Compound & Symmetry & Case & experiment & Theory & Remark & Result \\
\hline
PbTe & P63/mmc & +1.6% uniaxial strain along [11-20] & unstrained PbTe (rock salt, Fm-3m): highest zone-centre phonon = 18 cm⁻¹ (5 K, optical spectroscopy) & GGA-PBEsol & without LO-TO splitting & maximum zone-center phonon frequency (no LO-TO splitting) 107 cm⁻¹ \\
Mn$_{2}$S$_{3}$TeZn$_{2}$ & Pm & - & - & MACE-MPA-0 (machine-learned potential) & - & wavenumber of the lowest-lying optical phonon at the Brillouin zone centre (negative if imaginary) -58.53 cm⁻¹ \\
Nb2TiMo4 & R3m & - & - & GGA-PBEsol & - & bulk modulus B 224 GPa \\
LaPt4Al3 & R-3m & +0.75% biaxial strain in the (11-20) plane & - & PET-OMat-S (machine-learned potential) & - & elastic strain energy 1.200 meV atom⁻¹; average in-plane stress (σ$_{xx}$ + σ$_{yy}$)/2 (tensile > 0) 1.391 GPa \\
full-Heusler Co$_{2}$FeSi & - & -3.6% uniaxial strain along [001] & - & HSEsol & without LO-TO splitting & maximum zone-center phonon frequency (no LO-TO splitting) 356 cm⁻¹ \\
Ga3AlSbAs3 & Amm2 & - & - & GW (G₀W₀@HSE06) & - & theoretical electronic band gap 0.92 eV \\
GeTa & P2$_{1}$3 & - & - & LAK & - & theoretical electronic band gap 0.00 eV \\
CsK2InCl6 & R3 & - & - & r²SCAN & doubtful & orientationally averaged effective hole mass (harmonic average) 5.348 m_0 \\
Y3CuSnS7 & P63 & +3% biaxial strain in the (0001) plane & - & HSE12s & - & theoretical electronic band gap 2.96 eV \\
CdIn2SiO6 & R-3 & - & - & optB88-vdW & doubtful: it includes the strain energy of another functional's geometry & enthalpy of formation -1.91 eV/atom \\
Na2SrOsO6 & Fm-3m & - & - & vdW-DF3-opt2 & - & theoretical electronic band gap 0.86 eV \\
Ba$_{2}$IrO$_{6}$Zn & Fm-3m & at 3 GPa & - & HSE06 & not the ground state; doubtful: two programs disagree under PBEsol & total magnetic moment per atom 0.30 μ_B/atom \\
MgNiO$_{2}$ & P4/mmm & - & - & r2SCAN+rVV10 & - & enthalpy of formation -2.09 eV/atom \\
potassium metaaluminate & I-42d & - & KAlO2 (Pbca): formation enthalpy = -1141 kJ/mol (298 K) & GGA-PBEsol & - & enthalpy of formation -2.59 eV/atom \\
BaMn$_{2}$Sb$_{2}$ & I4/mmm & +2% uniaxial strain along [100] & unstrained BaMn2Sb2 (tetragonal ThCr2Si2-type, I4/mmm): ordered moment = 3.83 μB (single crystal, for Mn, 6 K, single-crystal neutron diffraction) & GGA-PBEsol & not the ground state & density of states N(E) averaged over approximately E$_{F}$ ± 0.2 eV 0.874 states/eV per atom; spin polarisation near the Fermi level -43.25 %; largest on-site spin moment 3.476 μB; elastic strain energy 1.672 meV atom⁻¹; axial stress under uniaxial loading (tensile positive) 1.115 GPa \\
FeMnSi$_{2}$Y & I-4m2 & - & - & HSE06 & - & total magnetic moment per atom 1.32 μ_B/atom \\
Ag$_{4}$Te$_{4}$Ti & I-42m & -3% biaxial strain in the (110) plane & - & r2SCAN+rVV10 & - & atomic volume 27.9 Å^3/atom \\
Cu$_{4}$Si & I4/m & +1.5% uniaxial strain along [001] & - & WC & - & density of states N(E) averaged over approximately E$_{F}$ ± 0.2 eV 0.266 states/eV per atom \\
In2B2P3Sb & R3m & - & - & PET-OMAD-S (machine-learned potential) & - & atomic volume 19.7 Å^3/atom \\
AlGa$_{2}$N$_{5}$Sc$_{2}$ & R3m & - & - & r²SCAN & - & wavenumber of the lowest-lying optical phonon at the Brillouin zone centre (negative if imaginary) 102.7 cm⁻¹; average ε$_{∞}$ 7.882; mean long-wavelength refractive index 2.807 \\
Al$_{2}$BiSbTe$_{4}$ & P2/m & at 2 GPa & - & r²SCAN & - & atomic volume 27.1 Å^3/atom \\
WCoPt & Imm2 & +1% uniaxial strain along [010] & - & LDA & - & atomic volume 13.3 Å^3/atom \\
BaSr2S3 & Immm & - & - & vdW-DF-cx & doubtful: it includes the strain energy of another functional's geometry & enthalpy of formation -2.10 eV/atom \\
CdTe$_{5}$ & P2/m & - & - & r²SCAN & - & density of states N(E) averaged over approximately E$_{F}$ ± 0.4 eV 0.413 states/eV per atom; frequency of the highest optical mode at Γ in the computed cell 131.6 cm⁻¹ \\